Computed values

SnSiO4 [No. 4] by MS2 => calculated band gap 2.9 eV
WVSe2S2, 2D sheet by DFT (PBEsol) => formation energy -0.8 eV/atom
CuGaSeTe [Cc], (010) surface, 4.2 Å film by RPBE => ionization energy 5.0 eV
CsTlClI [No. 99], neutral point defect Cs_Tl, 32-site supercell by DFT-LDA => calculated widest gap near the Fermi level 2.593 eV, calculated gap between filled and empty levels 2.593 eV
Au2AgSn3 [No. 187] by DFT (PBEsol) => formation energy -0.2 eV/atom
Ga3AsP2 [Cmc21], (100) surface, 17.5 Å film by HSE06@PBE => calculated smallest direct gap 2.132 eV
L11 PtCu (10-10) surface [No. 166], 6.3 Å thick by PET-OMat-S (machine-learned potential) => surface energy 1.8 J/m2
15R-ZnS (11-20) surface, 5.8 Å thick by DFT (PBE) => electron affinity 3.6 eV; vs measured: ZnS (cubic, F-43m): electron affinity = 3.9 eV (298 K)
α-PbO2-type SnO2 [Pbcn] by DFT (PBEsol) => volume 12 Å³/atom; vs measured: SnO2 (P42/mnm): volume = 11.91 Å³/atom (diffraction)
SnGe7 [P3m1], neutral Ge vacancy (site 1 of 7), 32-atom cell, Sn-rich by r2SCAN meta-GGA => formation energy 2.5 eV
PtPdSi2 (100) surface [No. 31], 7.1 Å thick by SevenNet-0 (machine-learned potential) => surface energy 0.9 J/m2
Ge2SnSiO8 [No. 6] by DFT (PBEsol) => mean electron effective mass 0.26 m_e